Calculated properties

NiCoVSi [No. 119] (16 GPa) was studied in PBE, where its a equals 4.103 Å, its c equals 5.105 Å, its density equals 7.598 g cm⁻³, its mean distance to the closest neighbouring atom equals 2.416 Å and its avg. NN distance at the Co site (14 neighbors) equals 2.574 Å.
Within PET-MAD-S 1.6 (machine-learned potential), Ba2ZrHfO6 [P4/mmm] is found to have a V/N of 14.7 A^3/atom.
Li$_{4}$TeO$_{5}$ [No. 2] (-4.5% equibiaxial strain in (010), other strain components zero) was studied in r²SCAN+D3(BJ), where its computed direct gap E$_{g}$,dir equals 4.055 eV.
Within PET-OMAD-S (machine-learned potential), ordered InAs$_{0.25}$P$_{0.75}$ [No. 9] is found to have a polycrystalline shear modulus in the Voigt-Reuss-Hill approximation of 28.69 GPa, a polycrystalline Young's modulus (Hill) of 74.47 GPa, a highest zone-center phonon frequency of the computed cell of 322.3 1/cm and a relative energy taking the Cm atomic ordering with 42% unlike-species pairs as zero of -0.499 meV/atom.
Sr$_{2}$BaO$_{3}$ [No. 164] (ordering with P-3m1 symmetry, 33% of pairs unlike) was studied in PBEsol, where its V/N equals 18.1 A^3/atom.
A sheet of HfSe2 (+0.5% biaxial strain in its plane) was studied in r²SCAN+SOC, where its computed direct gap E$_{g}$,dir equals 1.459 eV.
ordered Si$_{1.5}$Ge$_{0.5}$C [No. 156] was studied in GFN1-xTB (tight binding) (remark: doubtful: it relaxed to a cell whose proportions differ from the given one's by over 8%), where its B$_{0}$ equals 134 GPa.
Ti5Ge3 [P63/mcm] (-2% biaxial strain in the (0001) plane) was studied in LDA, where its density of electronic states g(E) within roughly 0.4 eV on either side of the Fermi level equals 0.742 states/eV per atom.
BiAgO$_{2}$ [No. 99] was studied in PBE, where its V/N equals 16.5 A^3/atom.
BeV2Zn3 [P63/mmc] was studied in PBE, where its enthalpy of formation equals 0.02 eV per atom.
NiCu2Zn [P4/mmm] was studied in PBE, where its a equals 3.598 Å, its c equals 3.699 Å, its density equals 8.711 g cm⁻³ and its mean distance to the closest neighbouring atom equals 2.544 Å. In the lab, NiCu2Zn (P4/mmm) shows a = 3.635, c = 3.635 Å (diffraction).
NiZnTe2 [R3m] was studied in PBEsol, where its density of electronic states g(E) within roughly 0.2 eV on either side of the Fermi level equals 0.760 states/eV per atom and its average band velocity magnitude at E$_{F}$ equals 4.639 10⁵ m/s.